Task: estimate the LDA result for Pt3Si2 (space group R-3m).
Answer: calculated E_gap 0.00 eV

Q: What does PBEsol give for In2HgTe4 (space group P-42m)?
A: The calculated E_gap is 0.64 eV.
Experiment gives In2HgTe4 (phase not stated) a band gap of 0.86 eV (298 K).

Task: estimate the HSE06 result for Hf5ZrAs8 (space group I-4).
Answer: calculated E_gap 0.00 eV

Task: estimate the sX-LDA result for MoBa2O4 (space group I4/mmm).
Answer: calculated E_gap 0.00 eV

Task: estimate the DD-RSH-CAM+SOC result for C-type lutetium disilicate (ε_biax = +3% in the (100) plane, all other strains zero).
Answer: calculated E_gap 8.47 eV
In experiments on unstrained Lu2Si2O7 (C2/m), the optical gap is 7.15 eV (10 K, exciton peak in synchrotron VUV luminescence excitation).

Q: What does LDA give for AlGa7N8 (space group P3m1)?
A: The calculated E_gap is 2.35 eV.

Q: What does PBEsol give for Nb2TaC3 (space group P-6m2) (constrained to the TaMo2C3 lattice)?
A: The calculated E_gap is 0.00 eV.

Q: What does r2SCAN+D4 give for BaSb2O4 (space group R-3m)?
A: The calculated E_gap is 2.28 eV.

Q: What does B3PW91 give for TlCdAs3O6 (space group R3)?
A: The calculated E_gap is 4.00 eV.

Q: What does TASK give for InKO2 (space group R-3m)?
A: The calculated E_gap is 4.07 eV.

Task: estimate the HSE06+D3(BJ) result for Bi2Sb2SeTe5 (space group C2/m).
Answer: calculated E_gap 0.46 eV

Q: What does LDA give for AlTiN2 (space group P4/mmm)?
A: The calculated E_gap is 0.00 eV.

Q: What does r2SCAN give for AlCa2NaS4 (space group I-42m)?
A: The calculated E_gap is 3.79 eV.

Task: estimate the PBEsol result for orthorhombic platinum monogermanide ((001) in-plane biaxial strain of -3%).
Answer: calculated E_gap 0.00 eV
When unstrained PtGe (Pnma) is measured, the band gap is 0 eV (a metal, no gap).

Q: What does HISS give for Cu4W (space group I4/m)?
A: The calculated E_gap is 0.00 eV.

Q: What does HSE06 give for Pb3SrS4 (space group R-3m) (+1% [1-100] uniaxial strain, lateral dimensions fixed)?
A: The calculated E_gap is 1.48 eV.